{"compound": "barium aluminate", "space_group": "C2", "system": "-3.6% uniaxial strain along [001], other dimensions held", "method": "DFT (PBEsol)", "lowest ω_opt(Γ) (< 0 if imaginary) [cm-1]": 65.25, "average high-frequency dielectric constant": 3.114, "direction-averaged n(0)": 1.765, "lab value": "unstrained BaAl2O4 (P63): refractive index 1.683 (at 589 nm)"}
{"compound": "Y2AsTe", "space_group": "R-3m", "method": "PET-MAD-S 1.6 (machine-learned potential)", "lowest ω_opt(Γ) (< 0 if imaginary) [cm-1]": 104.3}
{"compound": "lime (calcium oxide)", "system": "+5.4% shear strain between [110] and [001]", "method": "DFT (r2SCAN)", "remark": "without LO-TO splitting", "highest optical phonon frequency at Γ [cm-1]": 285, "lab value": "unstrained CaO (Fm-3m): highest zone-centre phonon 295 cm⁻¹ (infrared dielectric response)"}
{"compound": "La2CoNiSe6", "space_group": "R-3", "method": "AM05", "density of states N(E) averaged over approximately EF ± 0.4 eV [states/eV per atom]": 0.639}
{"compound": "RhIn", "space_group": "P63/mmc", "system": "on the lattice of PdIn", "method": "PBEsol+DMFT", "max. long-lived d moment (PM state) [μB]": 0.111, "largest instantaneous d-shell moment m_inst [μB]": 1.151, "QP mass enhancement": 1.218}
{"compound": "BaLu3", "space_group": "P4/mmm", "method": "DFT (PBEsol)", "formation energy [eV per atom]": 0.19}
{"compound": "Sc3CuGaAl2Ge2", "space_group": "Amm2", "method": "rSCAN", "calculated energy gap [eV]": 0.00}
{"compound": "Hg3ZnS3Te", "space_group": "Pm", "system": "on the lattice of Cd3ZnS3Te", "method": "hybrid DFT (HSE06)", "calculated energy gap [eV]": 0.58}
{"compound": "PbGe", "space_group": "Imm2", "method": "hybrid DFT (HSE06)", "cell volume per atom [A^3/atom]": 31.6}
{"compound": "VNb3", "space_group": "Fm-3m", "method": "DFT (PBEsol)", "cell volume per atom [A^3/atom]": 16.4}
{"compound": "CuGa2S4", "space_group": "I-4", "method": "MACE-MPA-0 (machine-learned potential)", "cell volume per atom [A^3/atom]": 20.7}
{"compound": "Cd2PbS3", "space_group": "P63mc", "method": "PET-OMat-S (machine-learned potential)", "cell volume per atom [A^3/atom]": 29.2}
{"compound": "Ca2CoZnO2Se2", "space_group": "P3m1", "method": "HLE17", "remark": "not the ground state", "magnetization M [Bohr magnetons per atom]": 0.37}
{"compound": "magnesium metasilicate", "space_group": "C2/m", "method": "SCAN", "calculated minimum direct band gap [eV]": 5.720, "lab value": "MgSiO3 (enstatite, Pbca): band gap 8.8 eV (300 K, normal-incidence specular reflectance)"}
{"compound": "Cs3Rb5Se4", "space_group": "Pm", "method": "PET-OMAD-S (machine-learned potential)", "formation energy [eV per atom]": -1.05}
{"compound": "Zr2Co2FeNi", "space_group": "C2/m", "method": "DFT (r2SCAN)", "lowest ω_opt(Γ) (< 0 if imaginary) [cm-1]": 124.9}